Computed values

ordered Cd0.5Zn0.5Te (P3m1); HSE06@PBE; calculated minimum direct band gap 1.602 eV
VSeTe, sheet, uniaxial ε = +1% along the shortest lattice translation; PBEsol; largest atomic spin magnetic moment 1.009 Bohr magnetons
NdMn2Si2 (I4/mmm), under uniaxial strain of +0.75% in the [110] direction; MACE-MPA-0 (machine-learned potential); V/N 16.8 Å³ per atom; vs experiment: unstrained NdMn2Si2 (I4/mmm): volume 17.17 Å³/atom (diffraction)
BaFe2PbO6 (P4/mmm); PBE; DOS within ~0.2 eV of EF 0.218 states/eV per atom; spin polarization near EF -8.97 %; largest atomic spin magnetic moment 2.860 Bohr magnetons